Within DFT (PBEsol), NaTiSe2 [C2/c, monoclinic] (remark: doubtful: it relaxed to a cell whose proportions differ from the given one's by over 8%) is found to have a largest spin moment on one atom of 0.844 μB.
Within DFT (r2SCAN), SrW2O6 [P-31m, trigonal] (keeping the CaW2O6 lattice) is found to have a reflectance at 589 nm of 6.881 %, a refractive index at 589 nm of 1.711, an extinction coefficient at 589 nm of 0.008, a refractive index at 193 nm of 1.738 and an extinction coefficient at 193 nm of 0.856.
Within MACE-MPA-0 (machine-learned potential), Ir3PbB [R-3m] is found to have an elastic constant C44 of 65.68 GPa, a Poisson's ratio (Hill average) of 0.336, a longitudinal speed of sound in a polycrystal of 4.305 km/s, a transverse speed of sound in a polycrystal of 2.142 km/s and an elastic Debye temperature of 289.4 K.
TaWSSe3 [P-3m1, trigonal] was studied in HSE06+D3(BJ), where its elastic constant C33 equals 93.23 GPa, its elastic constant C44 equals 20.54 GPa and its Poisson's ratio (Hill average) equals 0.239.
ZnHF [Pmn21, orthorhombic] (keeping the MgHF lattice) was studied in DFT (PBEsol), where its hole mass (harmonic mean over directions) equals 0.564 m_e and its median energy of the optical transitions equals 5.287 eV.
SiMnSe4 [C2/m, monoclinic] (under biaxial strain of -1% in the (100) plane) was studied in rVV10+SOC, where its net magnetic moment equals 0.47 μB/atom.
Co3CuAg4 [P3m1, trigonal] was studied in r2SCAN+rVV10, where its density equals 9.879 g/cm³, its mean distance to the nearest neighbour equals 2.572 Å, its lattice constant a equals 2.710 Å, its lattice constant c equals 17.75 Å and its mean distance from the Ag site to its first shell of neighbours equals 2.723 Å.
ZnMoN2 [P63mc] was studied in BLYP, where its formation energy equals -0.54 eV/atom.
Within DFT (r2SCAN), ScSb2O4Cl [P4/mmm] is found to have a volume of 14.7 Å³/atom.
Sn2GeSe3 [C2/c] was studied in SevenNet-0 (machine-learned potential), where its volume equals 26.7 Å³/atom.
Ga6AsP5 [C222, orthorhombic] (+1.6% uniaxial strain parallel to [010]) was studied in DFT (PBEsol), where its volume equals 20.6 Å³/atom.
Within r2SCAN+D3(BJ), antiperovskite Ca3SnO (under 1 GPa pressure) is found to have a volume of 21.7 Å³/atom. In experiments on Ca3SnO (Pm-3m) at ambient pressure, the volume is 22.59 Å³/atom (diffraction).
Within hybrid DFT (HSE06), KLaO2 [P63/mmc, hexagonal] (under 10 GPa pressure) is found to have an elastic constant C33 of 143.1 GPa, an elastic constant C44 of 34.99 GPa, a Poisson's ratio (Hill average) of 0.318, a longitudinal speed of sound in a polycrystal of 5.786 km/s, a transverse speed of sound in a polycrystal of 2.991 km/s and an elastic Debye temperature of 390.4 K.
Within TASK, BaCu2InSe3S [Cm] (-4.5% uniaxial strain along [010]) is found to have a density of states within about 0.2 eV of the Fermi level of 0.424 states/eV per atom.
Cu3Au-type Pt3Sn (-2% uniaxial strain parallel to [111]) was studied in revTPSS, where its volume equals 15.9 Å³/atom. Measurements on unstrained Pt3Sn (Pm-3m) find a volume of 16.00 Å³/atom (diffraction).
GaSiSbN4 [R3, rhombohedral] was studied in rVV10, where its hole mass (harmonic mean over directions) equals 1.508 m_e.
Within hybrid DFT (HSE06), SnHgZn2S4 [I-42m, tetragonal] (under biaxial strain of -1% in the (001) plane) is found to have a strain normal to the (001) plane of 1.235 %.
bismuth-I (under biaxial strain of +2% in the (10-10) plane) was studied in WC, where its volume equals 35.4 Å³/atom. Measurements on unstrained Bi (R-3m) find a volume of 35.07 Å³/atom (78 K, diffraction).
Li2GeTe3 [Cc, monoclinic] was studied in HSE12, where its theoretical band gap equals 1.29 eV.
NiTi [P-3, trigonal] (+0.5% uniaxial strain parallel to [0001]) was studied in EAM (force field) (remark: doubtful), where its volume equals 14.2 Å³/atom. As measured, unstrained NiTi (P-3) has a volume of 13.66 Å³/atom (diffraction).
Zn3Se2S [Pm, monoclinic] was studied in DFT (r2SCAN), where its mean distance from the Zn site to its 4 nearest neighbours equals 2.414 Å.
ordered TaReS3Te0.5Se0.5 [Cm, monoclinic] was studied in PET-OMAD-S (machine-learned potential), where its volume equals 19.6 Å³/atom.
Within rev-vdW-DF2, ScCl3 (scandium chloride) [P21/c, monoclinic] (under 8 GPa pressure) is found to have a mean electron effective mass of 2.23 m_e.
Within DFT (r2SCAN), RbAuS2 [Cmcm, orthorhombic] is found to have a mean electron effective mass of 0.62 m_e.